{"compound": "zinc chloride", "space_group": "R-3m", "method": "r2SCAN+rVV10", "formation energy [eV per atom]": -1.41, "experiment": "ZnCl2 (Pna21): formation enthalpy = -415.1 kJ/mol (at 298 K)"}
{"compound": "PdSiS3", "space_group": "Cmmm", "method": "rev-vdW-DF2", "density [g/cm³]": 3.67, "energy above competing phases [meV/atom]": 16}